{"compound": "tetragonal B2NP", "space_group": "P-4m2", "method": "DFT-PBEsol", "E_form [eV per atom]": -0.38}
{"compound": "trigonal NbMoN2", "space_group": "P-3m1", "system": "(0001) in-plane biaxial strain of -2%", "method": "r2SCAN+rVV10", "DOS within ~0.2 eV of E_F [states/eV per atom]": 0.379, "mean Fermi speed [10⁵ m/s]": 6.276}
{"compound": "orthorhombic NbCoB2", "space_group": "Pnma", "method": "DFT-PBE", "calculated k-mesh bandgap (can be wider than the actual bandgap, values under 0.1 eV given as 0) [eV]": 0.00}
{"compound": "Sb2Se2Te", "system": "isolated sheet, biaxially strained in plane by +3%", "method": "DFT-PBE", "remark": "doubtful", "ionization potential [eV]": 5.71}
{"compound": "rhombohedral CoPd", "space_group": "R-3m", "method": "revTPSS", "magnetic moment per atom [Bohr magnetons per atom]": 1.09, "observed": "CoPd (phase not stated): saturation moment per atom 1.16 μB"}
{"compound": "orthorhombic CrNbO4", "space_group": "Cmmm", "system": "+2.25% uniaxial deformation along [010], cell otherwise fixed", "method": "MACE-MPA-0 (machine-learned potential)", "E_strain [meV atom⁻¹]": 5.988, "applied uniaxial stress (σ > 0 for tension) [GPa]": 7.217}
{"compound": "monoclinic FeCoGeSi", "space_group": "P21", "system": "+1.5% biaxial (001) strain at constant perpendicular cell length", "method": "DFT-PBE", "magnetic moment per atom [Bohr magnetons per atom]": 0.27}
{"compound": "PtNi4Ti5", "space_group": "P4/mmm", "system": "on the lattice of PtNi4Al5", "method": "rev-vdW-DF2", "DOS within ~0.2 eV of E_F [states/eV per atom]": 1.297}
{"compound": "monoclinic Pb2Ge2Se3Te3", "space_group": "Cm", "system": "+1.5% axial strain in the [010] direction", "method": "DFT-PBE", "DOS within ~0.2 eV of E_F [states/eV per atom]": 0.480}
{"compound": "orthorhombic Hf3W5N8", "space_group": "Pmm2", "method": "DFT-PBEsol", "crystallographic density D_x [g/cm^3]": 15.61, "⟨d_NN⟩ [Å]": 2.157, "a-axis lattice constant [Å]": 2.943, "unit-cell parameter b [Å]": 11.14, "c-axis lattice parameter [Å]": 5.084, "mean distance between the tungsten site and the 6 closest atoms [Å]": 2.163}
{"compound": "monoclinic Na6Sn2S7", "space_group": "C2/c", "system": "(100) in-plane biaxial strain of -1.5%", "method": "PET-OMAD-S (machine-learned potential)", "volume [Å³/atom]": 24.1, "observed": "unstrained Na6Sn2S7 (C2/c): volume 24.72 Å³/atom (diffraction)"}
{"compound": "MoTiS4", "space_group": "P-3m1", "system": "+1.5% biaxial strain in the (0001) plane", "method": "PBE+D3(BJ)", "remark": "doubtful: the average over energy may be far from the value at the Fermi level itself, and can even change the other way", "DOS within ~0.4 eV of E_F [states/eV per atom]": 0.220}
{"compound": "trigonal SnWTe4", "space_group": "P3m1", "method": "rev-vdW-DF2", "DOS within ~0.2 eV of E_F [states/eV per atom]": 0.587}
{"compound": "Cd2SSe", "space_group": "P-4m2", "method": "MACE-MPA-0 (machine-learned potential)", "volume [Å³/atom]": 28.2}
{"compound": "orthorhombic HfSnS4", "space_group": "Imma", "method": "SCAN", "m_e* [m0]": 0.24}
{"compound": "orthorhombic Si2GeSn", "space_group": "Pmma", "method": "DFT (LDA)", "DOS within ~0.2 eV of E_F [states/eV per atom]": 0.119}
{"compound": "tetragonal TiCrCN", "space_group": "P4/mmm", "system": "same cell size and shape as TiHfCN", "method": "DFT-PBE", "remark": "doubtful", "DOS within ~0.2 eV of E_F [states/eV per atom]": 0.364, "spin polarization near the Fermi level [%]": 56.82}
{"compound": "ZrMoS4", "system": "isolated sheet, biaxially strained in plane by +0.5%", "method": "GFN1-xTB (tight binding)", "E_strain [meV atom⁻¹]": 0.560, "mean in-plane 2D stress (positive = tensile) [N/m]": 0.492}
{"compound": "orthorhombic ScB3P4", "space_group": "Amm2", "method": "DFT-r2SCAN", "remark": "doubtful: it includes the strain energy of another functional's geometry", "E_form [eV per atom]": 0.19}
{"compound": "Ga4TeSe2S", "space_group": "Cm", "system": "-1.2% biaxial strain in the (001) plane", "method": "rev-vdW-DF2", "a-axis lattice constant [Å]": 10.78, "unit-cell parameter b [Å]": 6.271, "c-axis lattice parameter [Å]": 7.696, "crystallographic density D_x [g/cm^3]": 5.210, "⟨d_NN⟩ [Å]": 2.531, "shortest bond length from Se to its first coordination sphere [Å]": 2.456}
{"compound": "trigonal SnSSe", "space_group": "P-3m1", "system": "-2.4% biaxial (0001) strain at constant perpendicular cell length", "method": "GW (G0W0@PBEsol)", "calculated lowest direct bandgap [eV]": 1.636}
{"compound": "RuCoNi2", "space_group": "C2/m", "system": "on the lattice of FeCoNi2", "method": "DFT (LDA)", "calculated band-gap energy [eV]": 0.00}
{"compound": "MoSe2", "system": "isolated sheet, biaxially strained in plane by -1.5%", "method": "DFT-PBEsol", "calculated band-gap energy [eV]": 0.00}
{"compound": "rhombohedral K2TaNbS6", "space_group": "R3m", "system": "pressure: 4 GPa", "method": "DFT-r2SCAN", "volume [Å³/atom]": 22.2}